Computed values

BaPbMnZn₂As₂O₂ (space group I4mm, #107); DFT-PBEsol; volume 17.9 Å3/atom
SrEuAg₄Sn₄ (space group P4mm, #99); DFT-PBEsol; volume 24.3 Å3/atom
Ga3Al5As8 (space group Cm), +1.5% uniaxial strain along [001]; DFT-r2SCAN; volume 23.0 Å3/atom
Nb₂Rh₂InSb (space group I-42d, #122); PET-OMAD-S (machine-learned potential); volume 19.1 Å3/atom
SrRu₂O₆ (space group P-31m, #162), +0.75% (11-20) biaxial strain; DFT-PBEsol; volume 13.6 Å3/atom
Mg₂CuGaSe₄ (space group Fmm2, #42); PET-MAD-S 1.6 (machine-learned potential); volume 24.0 Å3/atom
YPtP (space group P-6m2, #187); vdW-DF3-opt1; volume 18.7 Å3/atom
BaAgNiAl₅ (space group C2/m, #12), -1.5% uniaxial deformation along [010]; PET-MAD-S 1.6 (machine-learned potential); volume 19.3 Å3/atom
V₅Se₄ (space group I4/m, #87), under 12 GPa; DFT-r2SCAN; volume 14.7 Å3/atom
RhGe₂ (space group Fm-3m, #225); vdW-DF3-opt2; volume 17.0 Å3/atom
Y₃Ta₂N₅O₂ (space group I4/mmm, #139); rMS-RPBEl; volume 13.5 Å3/atom
Ba2PdF6 (space group I4/mmm); DFT-r2SCAN; volume 15.7 Å3/atom [experimental value: Ba2PdF6 (Cmce): volume 18.02 Å³/atom (diffraction)]
Rn (space group Fm-3m, #225); r2SCAN+D4; volume 67.4 Å3/atom
CdZn₄Se₄Te (space group R3m, #160), +1% (0001) biaxial strain; Stillinger-Weber (force field); volume 25.0 Å3/atom
BiSbSi₂O₇ (space group C2, #5); DFT-PBEsol; volume 13.6 Å3/atom
SrRuO3 (space group I4/mcm); DFT-r2SCAN; volume 12.2 Å3/atom [experimental value: SrRuO3 (Pnma): volume 12.08 Å³/atom (diffraction)]